Calculated properties

At the PBE+U level, Cu5NiF8 (space group R-3m, no. 166) shows a mean atomic volume of 13 Å³ per atom. At the PBE+D2 level, a two-dimensional crystal of GePH6F (remark: doubtful) shows an ionization potential of 7.2 eV. According to DFT (r2SCAN), ordered WS1.75Se0.25 (space group P3m1, no. 156) (-3% uniaxial strain along [11-20], other dimensions held) (remark: doubtful) has a m_e* of 0.53 m₀. According to DFT (PBEsol), Fe3Ni2 (space group C2/m, no. 12) has a unit-cell parameter a of 11.49 Å, a cell parameter along the b axis of 3.971 Å, a c of 2.421 Å, a volumetric mass density of 8.680 g/cm³, an average distance from each atom to its closest neighbor of 2.400 Å and a conventional unit cell angle β of 99.23 deg. At the DFT (PBE) level, InAl2P3 (space group Pmm2, no. 25) (-1.2% biaxial strain in the (010) plane) shows a mean atomic volume of 22 Å³ per atom. According to DFT (PBE), Tm3MnRu (space group P6_3/m, no. 176) has a unit-cell parameter a of 7.630 Å and a c of 4.810 Å. According to DFT (LDA), Na2Cd3Te4 (space group P-43m) has an elastic constant C44 of 8.75 GPa. At the PET-OMAD-S (machine-learned potential) level, monoclinic Ba2BiTaO6 shows a mean atomic volume of 16 Å³ per atom. At the PET-OMat-S (machine-learned potential) level, GaAlPSb (space group R3m, no. 160) (-1.5% biaxial strain in the (10-10) plane) shows a min. optical phonon freq. at Γ (imag. as negative) of 62.50 cm⁻¹. According to DFT (LDA), bismuth sulfide (space group R-3m, no. 166) has a mean atomic volume of 25 Å³ per atom. In the lab, Bi2S3 (Pnma) shows a volume of 25.36 Å³/atom (diffraction). At the rSCAN level, EuPdCdCu (space group F-43m, no. 216) shows a net spin moment of 1.7 μB/atom. According to MACE-MPA-0 (machine-learned potential), NaLaHf2Te6 (space group Amm2, no. 38) has a min. optical phonon freq. at Γ (imag. as negative) of -67.53 cm⁻¹. At the AM05 level, InAlO3 (space group Pm-3m, no. 221) shows a density of electronic states g(E) within roughly 0.2 eV on either side of the Fermi level of 0.257 states/eV per atom. At the DFT (r2SCAN) level, a sheet of Sb4S3Se3 (remark: doubtful) shows an electron affinity χ of 4.5 eV. According to DFT (PBE), TaP (space group I41md) has a min. optical phonon freq. at Γ (imag. as negative) of 137.1 cm⁻¹. According to DFT (PBE), HfSnS4 (space group P2_1/c, no. 14) has a volumetric mass density of 5.132 g/cm³, an average distance from each atom to its closest neighbor of 2.532 Å, a unit-cell parameter a of 6.932 Å, a cell parameter along the b axis of 6.207 Å, a c of 6.982 Å and a conventional unit cell angle β of 113.6 deg. According to DFT (r2SCAN), lead scandium antimonate (space group Amm2, no. 38) has a m_e* of 0.52 m₀. At the DFT (PBEsol) level, ScMnNi2P2 (space group Pmn2_1, no. 31) (+3% biaxial strain in the (001) plane, other dimensions held) shows a density of electronic states g(E) within roughly 0.4 eV on either side of the Fermi level of 0.535 states/eV per atom, an electron spin polarization in an energy window around E_F of 8.13 %, a largest atomic spin magnetic moment of 3.361 μ_B, a strain energy per atom of 19.23 meV per atom and an average in-plane normal stress (+ tensile, − compressive) of 7.992 GPa. At the Stillinger-Weber (force field) level, Zn5S2SeTe2 (space group I-4m2) shows a min. optical phonon freq. at Γ (imag. as negative) of 59.04 cm⁻¹. At the DFT (PBEsol) level, Ta2NbN3 (space group P-6, no. 174) (+1% biaxial strain in the (0001) plane) shows an ε_⊥ (normal to the (0001) plane) of -0.452 %. At the DFT (PBEsol) level, Fe3CoB4 (space group Imm2, no. 44) shows a net spin moment of 0.5 μB/atom. At the DFT (PBEsol) level, Hg2Ca2AsSb (space group P4mm, no. 99) (remark: doubtful: it includes the strain energy of another functional's geometry) shows a formation energy of -0.5 eV per atom. At the GLLB-SC level, ordered Sn0.5Si0.5C (space group P3m1, no. 156) shows a computed minimum direct energy gap of 2.662 eV. According to DFT (PBE), YGa2InN4 (space group P2/m, no. 10) has a m_e* of 0.15 m₀. At the vdW-DF-cx level, Cu2ZnSnS4 (space group I-4) shows a formation energy of -0.6 eV per atom. Experiment gives it a formation enthalpy of -468 kJ/mol (at 298 K, by reaction calorimetry from simple sulphides). At the DFT (PBE) level, defect chalcopyrite zinc aluminum selenide (-1% uniaxial strain along [001]) shows a unit-cell parameter a of 5.647 Å, a c of 10.87 Å, a volumetric mass density of 4.169 g/cm³, an average distance from each atom to its closest neighbor of 2.432 Å, a shortest Al–neighbor distance in the first coordination shell of 2.420 Å and a maximum distance from Al to its first-shell neighbors of 2.426 Å. When unstrained ZnAl2Se4 (I-4) is measured, a = 5.556, c = 10.89 Å (powder X-ray diffraction). When unstrained ZnAl2Se4 (chalcopyrite type, I-4) is measured, the density is 4.37 g/cm³. According to GW (G0W0@PBE), Li2HfMoO6 (space group R3, no. 146) (+1.6% biaxial strain in the (0001) plane) has a computed band gap E_g of 4.9 eV. According to SevenNet-l3i5 (machine-learned potential), TlO4Cl (space group F-43m, no. 216) (+2.25% biaxial strain in the (110) plane, other dimensions held) has a strain energy per atom of 1.757 meV per atom and an average in-plane normal stress (+ tensile, − compressive) of 0.587 GPa. According to SevenNet-l3i5 (machine-learned potential), RbCuMnN2 (space group P-4m2, no. 115) has a formation energy of 0.0 eV per atom. According to PET-OMAD-S+D3(BJ) (machine-learned potential), MgZnW2O8 (space group P2) has a min. optical phonon freq. at Γ (imag. as negative) of 95.97 cm⁻¹. At the PW91 level, WNb2Mo3Co7 (space group R3m) shows a net spin moment of 0.2 μB/atom. At the PET-OMat-S+D3(BJ) (machine-learned potential) level, In3GaTeSe3 (space group P3m1) shows a mean atomic volume of 29 Å³ per atom.